First-principles data

With PBE, we obtain for GeSi3O8 (Cmmm) a calculated band gap of 3.55 eV.
Calculations on PbSO3 (P21/m) (+2.25% biaxial strain in the (010) plane, other dimensions held) with LAK yield an electron effective mass m* of 0.65 m_0.
Calculations on Co2 Ni1 Pt1 (I4/mmm) with EAM (force field) yield a lowest zone-center optical phonon frequency (negative if imaginary) of 147.7 1/cm.
Calculations on Ge1 Hf1 Si1 Ti1 (Pmm2) with PET-OMAD-S (machine-learned potential) yield a bulk elastic modulus of 123 GPa.
With HSE06@PBE, we obtain for Al3 As1 Ga1 P3 (Cm) ((001) in-plane biaxial strain of +2%, no out-of-plane cell relaxation) a calculated band gap of 2.11 eV.
With TPSS, we obtain for Al2 Ta1 Ti1 (P3m1) (remark: doubtful: the average over energy may be far from the value at the Fermi level itself, and can even change the other way) a near-Fermi-level density of states (DOS, window half-width ≈ 0.4 eV) of 0.828 states/eV per atom.
Calculations on S2 W1 (Fd-3m) with PET-MAD-S 1.6 (machine-learned potential) yield a cell volume per atom of 17.8 A^3/atom. As measured, S2 W1 (R3m) has a volume of 17.74 Å³/atom (diffraction).
With PBEsol, we obtain for ZrSn3C4 (P-43m) a direction-averaged hole mass mh (harmonic mean) of 0.713 m_0.